Ga7Te10 (space group R32)
functional: PBE
formation energy: -0.3 eV/atom
lab value: formation enthalpy = -958 kJ/mol (relying on a tabulated enthalpy of Ga₂Te₃, at 298 K, by the electromotive force method)